DFT results

| formula | symmetry | case | theory | theoretical E_g [eV] | experiment |
|---|---|---|---|---|---|
| rhombohedral sodium bismuth sulfide(11-20) slab | R-3m, no. 166 | 4.0 Å thin film | hybrid DFT (HSE06) | 3.09 | NaBiS2 (alloy, Fm-3m): band gap 1.4 eV (nanostructure, optical absorption) |